{"compound": "LuAgO", "space_group": "P4/nmm", "method": "HISS", "density of electronic states g(E) within roughly 0.2 eV on either side of the Fermi level [states/eV per atom]": 0.156, "Voigt–Reuss–Hill shear modulus [GPa]": 29.42, "E_VRH [GPa]": 78.10, "elastic stiffness constant C11 [GPa]": 127.6, "elastic stiffness constant C12 [GPa]": 78.63, "elastic stiffness constant C13 [GPa]": 40.51}
{"compound": "Te4Sb3AsI4", "space_group": "Cm", "method": "HSE06+D3(BJ)", "volume per atom [Å3/atom]": 33}
{"compound": "SrCuNiP2", "space_group": "I-4m2", "method": "r2SCAN meta-GGA", "c-axis resistivity–mean free path product [10⁻¹⁶ Ω m²]": 17.74}
{"compound": "Ti2InSi", "space_group": "P4/mmm", "method": "DFT (PBEsol)", "bulk resistivity × MFP, basal plane [10⁻¹⁶ Ω m²]": 12.84, "c-axis resistivity–mean free path product [10⁻¹⁶ Ω m²]": 25.65, "Poisson's ratio (Hill)": 0.326, "longitudinal wave speed cL in a polycrystal [km s⁻¹]": 5.551, "speed of sound (shear waves, polycrystal) [km s⁻¹]": 2.823, "ΘD (elastic) [K]": 372.1}
{"compound": "HfZr3O8", "space_group": "P1", "method": "MACE-MPA-0 (machine-learned potential)", "incompressibility [GPa]": 191}
{"compound": "TiMo7", "space_group": "P4/mmm", "method": "BLYP", "calculated band gap Eg [eV]": 0.0}
{"compound": "hexagonal Ga2S3", "space_group": "P61", "system": "-2% biaxial strain in the (0001) plane", "method": "r2SCAN meta-GGA", "volume per atom [Å3/atom]": 21, "observed": "unstrained Ga2S3 (Cc): volume = 21.34 Å³/atom (294 K, diffraction)"}
{"compound": "calcite LuBO3", "space_group": "R-3c", "method": "DFT (PBEsol)", "volume per atom [Å3/atom]": 11, "observed": "volume = 11.31 Å³/atom (diffraction)"}
{"compound": "Cd3Hg3Se2S4", "space_group": "Cm", "method": "DFT (PBEsol)", "Voigt–Reuss–Hill shear modulus [GPa]": 15.44, "E_VRH [GPa]": 42.48, "highest Gamma-point phonon wavenumber of the calculated cell [1/cm]": 280.3, "Poisson's ratio (Hill)": 0.376, "longitudinal wave speed cL in a polycrystal [km s⁻¹]": 3.458, "speed of sound (shear waves, polycrystal) [km s⁻¹]": 1.543}
{"compound": "ZnGa3", "space_group": "P-6m2", "system": "in the unit cell of ZnAl3", "method": "PET-OMAD-S (machine-learned potential)", "remark": "without LO-TO splitting", "top zone-centre optical mode [1/cm]": 182}
{"compound": "Pd2InF8", "space_group": "C2/m", "system": "+0.5% uniaxial strain along [010]", "method": "r2SCAN meta-GGA", "volume per atom [Å3/atom]": 14}
{"compound": "Nb2WAu2", "space_group": "I4/mmm", "method": "HSE06 hybrid DFT", "volume per atom [Å3/atom]": 17}